Calculated properties

Compound, Space group, System, measured, Method, Remark, Result
Mg2Si2PAs3, C2, -, -, mBJ, -, calculated widest gap in the density of states around EF 1.928 eV; calculated ε(lowest unoccupied) − ε(highest occupied) 1.928 eV
Al2Ga5As2Sb5, P1, -, -, HISS, -, calculated widest gap in the density of states around EF 1.127 eV; calculated ε(lowest unoccupied) − ε(highest occupied) 1.127 eV
HfSnSi2O7, C2, "germanium dopant on a silicon site (GeSi), 16.7% Ge doping", -, r2SCAN meta-GGA, -, calculated widest gap in the density of states around EF 3.397 eV; calculated ε(lowest unoccupied) − ε(highest occupied) 3.397 eV
Al4PAsSb2, P3m1, -, -, MVS, -, calculated widest gap in the density of states around EF 1.253 eV; calculated ε(lowest unoccupied) − ε(highest occupied) 1.253 eV
trirutile VTa2O6, -, "silicon dopant on an oxygen site (Si_O) (site 1 of 2), 1 out of 24", -, HSE06 hybrid DFT, not the ground state, calculated widest gap in the density of states around EF 0.834 eV; calculated ε(lowest unoccupied) − ε(highest occupied) 0.834 eV; cell spin magnetic moment 10 Bohr magnetons; maximum site-projected spin moment 2.322 Bohr magnetons
AlGa3PAs3, Pmm2, "neutral phosphorus antisite on the aluminum site (PAl), 32 atoms/cell", -, DSH, -, calculated widest gap in the density of states around EF 0.765 eV; calculated ε(lowest unoccupied) − ε(highest occupied) 0.765 eV
Ge3Si2, I-4m2, "neutral silicon-site vacancy (VSi) (site 2 of 2), 30 atoms/cell", "Si0.4Ge0.6 (alloy, amorphous): optical gap 1.41 eV (film, hydrogenated alloy)", HSE06 hybrid DFT, -, calculated widest gap in the density of states around EF 0.345 eV; calculated ε(lowest unoccupied) − ε(highest occupied) 0.000 eV
MoInO4F, C2/m, "tantalum dopant on a molybdenum site (TaMo), 1 out of 4", -, HSE06 hybrid DFT, -, calculated widest gap in the density of states around EF 3.641 eV; calculated ε(lowest unoccupied) − ε(highest occupied) 1.794 eV; cell spin magnetic moment 1 Bohr magnetons; maximum site-projected spin moment 0.773 Bohr magnetons
Fe2Cs2TeI7, P1, intermediate pair, -, r²SCANh, "not the ground state; doubtful: the run may have ended in a false, metastable or unconverged electronic or spin state", calculated widest gap in the density of states around EF 0.811 eV; calculated ε(lowest unoccupied) − ε(highest occupied) 0.811 eV; cell spin magnetic moment 18 Bohr magnetons; maximum site-projected spin moment 3.849 Bohr magnetons
orthorhombic lanthanum tantalate, -, "bismuth dopant on a tantalum site (BiTa), 1 out of 4", -, r²SCANh, -, calculated widest gap in the density of states around EF 3.633 eV; calculated ε(lowest unoccupied) − ε(highest occupied) 3.633 eV
Y2MgS4, Cmc2_1, -, Y2MgS4 (phase not stated): band gap 2.38 eV (monoclinic), DD-r²SCANH, -, calculated widest gap in the density of states around EF 2.588 eV; calculated ε(lowest unoccupied) − ε(highest occupied) 2.588 eV
CdBeGe2As4, I-4, -, -, r2SCAN meta-GGA, -, calculated widest gap in the density of states around EF 0.645 eV; calculated ε(lowest unoccupied) − ε(highest occupied) 0.645 eV
PuKCO5, P6_3/mmc, -, -, HISS, -, calculated widest gap in the density of states around EF 6.076 eV; calculated ε(lowest unoccupied) − ε(highest occupied) 6.076 eV; maximum site-projected spin moment 2.439 Bohr magnetons
SnCaAs2O8, C2/m, -, -, HSE06 hybrid DFT, -, calculated widest gap in the density of states around EF 4.359 eV; calculated ε(lowest unoccupied) − ε(highest occupied) 4.359 eV
GaAl5PAs5, Pmm2, "neutral Al-on-As antisite (site 5 of 5), 24-atom cell", -, DD-PBE0, "doubtful: a hybrid seldom loses a moment, so this one has probably kept a false state from its start", calculated widest gap in the density of states around EF 0.577 eV; calculated ε(lowest unoccupied) − ε(highest occupied) 0.000 eV; cell spin magnetic moment 0.000 Bohr magnetons; maximum site-projected spin moment 0.000 Bohr magnetons
SiGe, Imm2, -, "Si0.5Ge0.5 (alloy, amorphous): optical gap 1.45 eV (film, hydrogenated a-Si,Ge:H, about 50 at.% Ge, glow discharge, Tauc plot)", DFT (PBEsol), -, calculated widest gap in the density of states around EF 0.397 eV; calculated ε(lowest unoccupied) − ε(highest occupied) 0.397 eV
monoclinic aluminum niobate, -, "gold dopant on a niobium site (AuNb), 1 out of 6", -, HSE06 hybrid DFT, -, calculated widest gap in the density of states around EF 2.596 eV; calculated ε(lowest unoccupied) − ε(highest occupied) 2.596 eV
Cd2SSe, Cm, -, -, HSE06 hybrid DFT, -, calculated widest gap in the density of states around EF 1.772 eV; calculated ε(lowest unoccupied) − ε(highest occupied) 1.772 eV
ZnBeS2, I-42d, "neutral beryllium-site vacancy (VBe), 32 atoms/cell", -, DD-r²SCANH, -, calculated widest gap in the density of states around EF 3.736 eV; calculated ε(lowest unoccupied) − ε(highest occupied) 0.000 eV
scheelite-type scandium vanadate, I4_1/a, "tin dopant on a vanadium site (Sn_V), 1 out of 10", "undoped ScVO4 (I41/amd): optical gap 3.49 eV (77 K, lowest band of the luminescence excitation spectrum)", HSE06 hybrid DFT, -, calculated widest gap in the density of states around EF 3.658 eV; calculated ε(lowest unoccupied) − ε(highest occupied) 0.000 eV; cell spin magnetic moment 1 Bohr magnetons; maximum site-projected spin moment 0.106 Bohr magnetons
Cd3Mg3S2Se4, P3m1, "neutral cadmium antisite on the magnesium site (CdMg) (next to 3 S and 1 Se), 36 atoms/cell", -, RS-DDH, -, calculated widest gap in the density of states around EF 2.412 eV; calculated ε(lowest unoccupied) − ε(highest occupied) 2.412 eV
PbLaO2Cl, P2_1/m, "zirconium dopant on a lanthanum site (ZrLa), 1 out of 6", -, DFT (PBEsol), -, calculated widest gap in the density of states around EF 2.931 eV; calculated ε(lowest unoccupied) − ε(highest occupied) 0.000 eV
orthorhombic cesium dihydrogen arsenate, -, -, -, HSE06 hybrid DFT, -, calculated widest gap in the density of states around EF 6.027 eV; calculated ε(lowest unoccupied) − ε(highest occupied) 6.027 eV
wurtzite-stannite CdCu2SiSe4, -, "thallium dopant on a cadmium site (TlCd), 1 out of 4", -, HSE06 hybrid DFT, -, calculated widest gap in the density of states around EF 1.090 eV; calculated ε(lowest unoccupied) − ε(highest occupied) 0.000 eV